Calculated properties

| formula | symmetry | expt. | theory | result |
|---|---|---|---|---|
| MgRh2TiO6 | No. 146 | - | r²SCAN+U | computed Eg^dir 1.66 eV |
| MgAu2ThS4 | No. 15 | - | HSE06 hybrid DFT | computed Eg^dir 3.22 eV; computed energy gap including spin-orbit interaction 2.89 eV; crystallographic density Dx 6.21 g/cm^3; energy above the lowest-energy combination of other phases 107 meV atom⁻¹ |
| ordered HgAs0.5P1.5 | No. 7 | - | HSE06 hybrid DFT | computed Eg^dir 1.64 eV |
| HfNbO4 | Cmmm | - | r²SCAN+rVV10 | computed Eg^dir 0.45 eV |
| Rb3InAs2 | No. 72 | - | HSE06 hybrid DFT | computed Eg^dir 1.06 eV |
| TiP2O7 | No. 7 | - | HSE06 hybrid DFT | computed Eg^dir 5.38 eV |
| Ba3Nb6Si4O26 | No. 157 | - | r²SCANh | computed Eg^dir 4.25 eV; crystallographic density Dx 4.54 g/cm^3; energy above the lowest-energy combination of other phases -18 meV atom⁻¹ |
| ZnInAlO4 | No. 63 | - | HSE06 hybrid DFT | computed Eg^dir 3.53 eV; computed energy gap including spin-orbit interaction 3.35 eV; crystallographic density Dx 5.59 g/cm^3; energy above the lowest-energy combination of other phases 94 meV atom⁻¹ |
| CaMgNH | No. 59 | - | r2SCAN meta-GGA | computed Eg^dir 2.45 eV |
| Tl2AgAl3Si3O12 | No. 9 | - | r2SCAN meta-GGA | computed Eg^dir 3.52 eV |
| CaLa2Se4 | I-42d | - | HSEsol | computed Eg^dir 2.49 eV; computed energy gap including spin-orbit interaction 2.32 eV; crystallographic density Dx 5.90 g/cm^3; energy above the lowest-energy combination of other phases 1 meV atom⁻¹ |
| NiGeO3 | No. 148 | - | r²SCAN+U | computed Eg^dir 3.80 eV; computed energy gap including spin-orbit interaction 3.70 eV |
| Be2SiON2 | No. 119 | - | HSE06 hybrid DFT | computed Eg^dir 5.87 eV; crystallographic density Dx 3.20 g/cm^3; energy above the lowest-energy combination of other phases 32 meV atom⁻¹ |
| RaLaGaTiO6 | No. 146 | - | r²SCANh | computed Eg^dir 4.35 eV; computed energy gap including spin-orbit interaction 4.06 eV; crystallographic density Dx 7.70 g/cm^3; energy above the lowest-energy combination of other phases 73 meV atom⁻¹ |
| TlBaLaSc2Se2S4 | No. 65 | - | HSE06 hybrid DFT | computed Eg^dir 1.97 eV |
| GdTaON2 | No. 33 | - | HSE06 hybrid DFT | computed Eg^dir 2.44 eV |
| AcAlN2 | No. 14 | - | HSE06 hybrid DFT | computed Eg^dir 3.60 eV; computed energy gap including spin-orbit interaction 3.57 eV; crystallographic density Dx 7.53 g/cm^3; energy above the lowest-energy combination of other phases 53 meV atom⁻¹ |
| tetragonal AgI | No. 129 | AgI (P63mc): band gap = 2.8 eV | HSE06 hybrid DFT | computed Eg^dir 2.33 eV |
| ordered NaIn0.5Al0.5Sn2 | No. 4 | - | HSE06 hybrid DFT | computed Eg^dir 0.96 eV |
| BeTe | No. 186 | BeTe (F-43m): smallest direct gap = 4.2 eV | HSE06 hybrid DFT | computed Eg^dir 3.73 eV |
| NOF3 | No. 160 | - | HSE06+D3 | computed Eg^dir 8.44 eV; crystallographic density Dx 1.71 g/cm^3; energy above the lowest-energy combination of other phases 5 meV atom⁻¹ |
| rock salt AgF | No. 225 | smallest direct gap = 4.63 eV (single crystal, direct transition at zone centre), density = 7.076 g/cm³ (293 K) | HSEsol | computed Eg^dir 2.90 eV; crystallographic density Dx 7.18 g/cm^3; energy above the lowest-energy combination of other phases 10 meV atom⁻¹ |
| CsGeCl3 | No. 36 | - | HSE06 hybrid DFT | computed Eg^dir 2.36 eV |
| MgZn2O3 | No. 36 | MgZn2O3 (alloy, P63mc): band gap = 3.99 eV (film, optical transmission) | r2SCAN meta-GGA | computed Eg^dir 2.19 eV |